{"compound": "MoPt2-type VPt2", "measured": "volume = 14.39 Å³/atom (diffraction)", "method": "DFT (PBE)", "volume [Å^3/atom]": 14.7}
{"compound": "lithium copper vanadate (LiCuVO4)", "space_group": "Imma", "measured": "volume = 10.29 Å³/atom (diffraction)", "method": "PBE+U", "volume [Å^3/atom]": 10.8}
{"compound": "body-centered cubic barium metal", "measured": "volume = 62.50 Å³/atom (5 K, diffraction)", "method": "PBE0", "volume [Å^3/atom]": 67.2}
{"compound": "phenacite (beryllium silicate)", "measured": "volume = 8.82 Å³/atom (diffraction)", "method": "HSE06+D3", "volume [Å^3/atom]": 8.6}
{"compound": "gallium antimonide (GaSb)", "method": "DFT (PBE)", "volume [Å^3/atom]": 30.0}
{"compound": "cubic yttrium(III) oxide", "space_group": "Ia-3", "measured": "volume = 15.07 Å³/atom (298 K, diffraction)", "method": "rVV10", "volume [Å^3/atom]": 15.3}
{"compound": "HoAu2", "space_group": "I4/mmm", "measured": "volume = 20.15 Å³/atom (diffraction)", "method": "MS2", "volume [Å^3/atom]": 19.9}
{"compound": "D022 VPt3", "space_group": "I4/mmm", "measured": "volume = 14.58 Å³/atom (diffraction)", "method": "r2SCAN+D3", "volume [Å^3/atom]": 14.5}
{"compound": "B2 ruthenium aluminide", "measured": "volume = 13.39 Å³/atom (diffraction)", "method": "PBE+D3", "volume [Å^3/atom]": 13.1}
{"compound": "indium(III) phosphide (InP)", "measured": "volume = 25.41 Å³/atom (diffraction)", "method": "PET-OMat (a learned potential that was trained on PBE), at its own relaxed structure and not DFT's", "volume [Å^3/atom]": 26.4}
{"compound": "orthorhombic barium carbonate", "space_group": "Pnma", "measured": "volume = 15.23 Å³/atom (diffraction)", "method": "BEEF-vdW", "volume [Å^3/atom]": 16.1}
{"compound": "ZrB12", "space_group": "Fm-3m", "measured": "volume = 7.81 Å³/atom (140 K, diffraction)", "method": "DFT (LDA)", "volume [Å^3/atom]": 7.5}
{"compound": "CASN (CaAlSiN3)", "space_group": "Cc", "method": "r2SCAN+rVV10", "volume [Å^3/atom]": 11.6}
{"compound": "BiCuOSe", "space_group": "P4/nmm", "method": "RPBE", "volume [Å^3/atom]": 18.4}
{"compound": "NiAs-type nickel monosulfide", "measured": "volume = 13.71 Å³/atom (300 K, diffraction)", "method": "DFT (r2SCAN)", "volume [Å^3/atom]": 14.1}
{"compound": "tetragonal scheelite bismuth orthovanadate", "measured": "BiVO4 (Pbcn): volume = 13.46 Å³/atom (diffraction)", "method": "r2SCAN+D3", "volume [Å^3/atom]": 12.6}
{"compound": "AlOCl", "space_group": "Pmmn", "measured": "volume = 16.71 Å³/atom (diffraction)", "method": "PET-OMATPES (a learned potential that was trained on r2SCAN), at its own relaxed structure and not DFT's", "volume [Å^3/atom]": 15.2}
{"compound": "BaCoF4", "space_group": "Cmc2_1", "measured": "volume = 15.11 Å³/atom (296 K, diffraction)", "method": "PBE0", "volume [Å^3/atom]": 15.2}
{"compound": "iridium diselenide (IrSe2)", "space_group": "Pnma", "measured": "volume = 19.35 Å³/atom (diffraction)", "method": "PBE0", "volume [Å^3/atom]": 19.5}
{"compound": "beta-thorium disilicide", "measured": "volume = 19.35 Å³/atom (diffraction)", "method": "rVV10", "volume [Å^3/atom]": 20.9}
{"compound": "tetragonal pentatantalum trisilicide", "measured": "volume = 15.76 Å³/atom (diffraction)", "method": "DFT (PBE)", "volume [Å^3/atom]": 16.0}
{"compound": "iridium(IV) sulfide (IrS2)", "space_group": "Pnma", "measured": "volume = 16.54 Å³/atom (diffraction)", "method": "AM05", "volume [Å^3/atom]": 16.4}
{"compound": "Ba6Al4(B6O13)(B6O14)(BO3)2", "space_group": "P-1", "measured": "volume = 12.44 Å³/atom (290 K, diffraction)", "method": "BEEF-vdW", "volume [Å^3/atom]": 13.1}
{"compound": "scheelite-type strontium molybdate", "space_group": "I4_1/a", "measured": "volume = 14.59 Å³/atom (diffraction)", "method": "optB88-vdW", "volume [Å^3/atom]": 14.7}